{"formula": "LaMoO₄", "sg": "C2/c, no. 15", "xc": "DFT-PBEsol", "volume [Å³ per atom]": 13}
{"formula": "In₂Te₅", "sg": "I4/m, no. 87", "xc": "PET-OMAD-S+D3(BJ) (machine-learned potential)", "volume [Å³ per atom]": 31, "observed": "In2Te5 (C2/c): volume 35.19 Å³/atom (diffraction)"}
{"formula": "Hf4V2CN", "sg": "P-3m1", "xc": "MACE-MPA-0 (machine-learned potential)", "volume [Å³ per atom]": 16}
{"formula": "Cs₄BeBi₂", "sg": "R3̄m, no. 166", "xc": "PET-OMat-S (machine-learned potential)", "volume [Å³ per atom]": 54}
{"formula": "ordered In₁.₅Ga₀.₅NAs", "sg": "Cm, no. 8", "case": "+1% biaxial strain in the (010) plane", "xc": "DFT-r2SCAN", "volume [Å³ per atom]": 20}
{"formula": "ZnAlSbS", "sg": "R3m, no. 160", "xc": "DFT-PBEsol", "volume [Å³ per atom]": 24}
{"formula": "zinc-blende AlAs", "sg": "F-43m", "case": "-2% biaxial strain in the (111) plane", "xc": "DFT-r2SCAN", "volume [Å³ per atom]": 22, "observed": "unstrained AlAs (F-43m): volume 22.67 Å³/atom (diffraction)"}
{"formula": "Ga₅N₃As₂", "sg": "R3m, no. 160", "case": "+2% biaxial strain in the (10-10) plane", "xc": "CHGNet 0.3.0 (machine-learned potential)", "volume [Å³ per atom]": 16}
{"formula": "hexagonal La₂O₃", "xc": "DFT-r2SCAN", "volume [Å³ per atom]": 16, "observed": "La2O3 (Ia-3): volume 18.62 Å³/atom (diffraction)"}
{"formula": "Sn5C3Ge2", "sg": "I-4m2", "xc": "PET-OMat-S (machine-learned potential)", "volume [Å³ per atom]": 21}
{"formula": "NbOsP", "sg": "F4̄3m, no. 216", "xc": "DFT-HSE06", "volume [Å³ per atom]": 17}
{"formula": "K₂Cd₂OSe₂", "sg": "C2/m, no. 12", "case": "+3% biaxial strain in the (010) plane", "xc": "DFT-r2SCAN", "volume [Å³ per atom]": 27}
{"formula": "ZrSi", "sg": "F4̄3m, no. 216", "xc": "MS2", "volume [Å³ per atom]": 28, "observed": "ZrSi (Cmcm): volume 17.49 Å³/atom (diffraction)"}
{"formula": "TiTa", "sg": "Imma, no. 74", "xc": "LAK", "volume [Å³ per atom]": 18}
{"formula": "Na₂CdI₄", "sg": "Cmmm, no. 65", "xc": "PBEsol+D3(BJ)", "volume [Å³ per atom]": 33}
{"formula": "VIrGe", "sg": "F4̄3m, no. 216", "xc": "optB86b-vdW", "volume [Å³ per atom]": 16}
{"formula": "BaMgAg", "sg": "P4/nmm", "xc": "DFT-HSE06", "volume [Å³ per atom]": 33}
{"formula": "orthorhombic MgSiN₂", "sg": "Pna2₁, no. 33", "xc": "DFT (LDA)", "volume [Å³ per atom]": 10}
{"formula": "MgZn₂Te₃", "sg": "P3m1, no. 156", "xc": "PET-MAD-S 1.6 (machine-learned potential)", "volume [Å³ per atom]": 30}
{"formula": "TaPt₂Al", "sg": "P4/mmm, no. 123", "xc": "DFT-PBEsol", "volume [Å³ per atom]": 15}
{"formula": "InAl₆N₇", "sg": "R3m, no. 160", "xc": "r2SCAN+D3(BJ)", "volume [Å³ per atom]": 11}
{"formula": "RbKAuAs", "sg": "Ama2", "case": "at 6 GPa", "xc": "r2SCAN+D4", "volume [Å³ per atom]": 26}
{"formula": "PbSnS2", "sg": "R-3m", "xc": "vdW-DF-C09", "volume [Å³ per atom]": 25}
{"formula": "ZnCd₂C₃N₆", "sg": "C2/m, no. 12", "xc": "r2SCAN+D3(BJ)-ATM", "volume [Å³ per atom]": 12}
{"formula": "GePb₅C₂", "sg": "Pmm2, no. 25", "xc": "SCAN+rVV10", "volume [Å³ per atom]": 25}
{"formula": "BaSiN₂", "sg": "I4̄2d, no. 122", "case": "+2.4% biaxial strain in the (110) plane", "xc": "BLYP", "volume [Å³ per atom]": 16, "observed": "unstrained BaSiN2 (Cmce): volume 15.09 Å³/atom (150 K, diffraction)"}
{"formula": "AuCuGa2Te2Se2", "sg": "C2", "xc": "PET-MAD-S 1.6+D3(BJ) (machine-learned potential)", "volume [Å³ per atom]": 25}
{"formula": "Mg2PtAg", "sg": "P4/mmm", "xc": "r2SCAN-L", "volume [Å³ per atom]": 17}
{"formula": "Zn4AlGa3O10", "sg": "Fmm2", "xc": "DFT-PBEsol", "volume [Å³ per atom]": 11}
{"formula": "RbMgCl₃", "sg": "Pm3̄m, no. 221", "case": "-0.5% biaxial strain in the (110) plane", "xc": "WC", "volume [Å³ per atom]": 25, "observed": "unstrained RbMgCl3 (P63/mmc): volume 25.54 Å³/atom (diffraction)"}
{"formula": "LuIn₃GaN₅", "sg": "R3m, no. 160", "xc": "r2SCAN+rVV10", "volume [Å³ per atom]": 15}
{"formula": "kotulskite (PdTe)", "case": "+2.4% uniaxial strain along [1-100]", "xc": "DFT (LDA)", "volume [Å³ per atom]": 21, "observed": "unstrained PdTe (P63/mmc): volume 21.17 Å³/atom (diffraction)"}